First-principles data

According to HSE06 hybrid DFT, paraelectric lead bismuth niobate has a computed band gap of 2.39 eV. In the lab, PbBi2Nb2O9 (Aurivillius, Cmc21) shows a band gap of 2.88 eV (undoped, single-phase). According to r2SCAN meta-GGA, Ta2O5 (tantalum pentoxide) [C2/c] has a V/N of 13.8 Å3/atom. In experiments on Ta2O5 (Pmmm), the volume is 12.73 Å³/atom (diffraction). According to r2SCAN meta-GGA, PtSn2 [Pnnm] has a crystal density of 10.16 g cm⁻³, an atomization energy per atom of 4.48 eV per atom and a density of states at the Fermi level of 0.49 per eV per atom. According to DD-r2SCANH with spin-orbit coupling, NaHgF3 [R3c] has a difference between the lowest direct and fundamental band gaps (E_dir − Eg) in DD-r2SCANH of 0.00 eV. According to HSE06 hybrid DFT, stishovite (SiO2) [P42/mnm] has a computed minimum direct energy gap of 7.77 eV. As measured, it has an optical gap of 8.75 eV (single crystal, 290 K, optical absorption threshold). At the HSE06 hybrid DFT level, LiBF4 (lithium tetrafluoroborate) [I-4] shows a computed band gap of 10.52 eV. According to r2SCAN meta-GGA, Cs2Ni3S4 [P6_3/mmc] has a formation energy from the elements of -0.90 eV per atom. At the rev-vdW-DF2 level, Hf5SbTe4 [Amm2] shows an energy relative to the most stable decomposition products of 21 meV per atom. According to r2SCAN+rVV10, KEuSnF6 [P-6] has a quadrupolar splitting (QS) of tin-119 of 0.20 mm/s. According to r2SCAN meta-GGA, SnWO4 [Cc] has an average electron effective mass of 1.90 mₑ. According to r2SCAN meta-GGA, Au2SO3 [R-3] has a magnetic moment per atom of 0.00 μB/atom. According to r2SCAN+U, Li4MoO5 [P-1] has a V/N of 8.8 Å3/atom. In experiments on it, the volume is 8.91 Å³/atom (diffraction).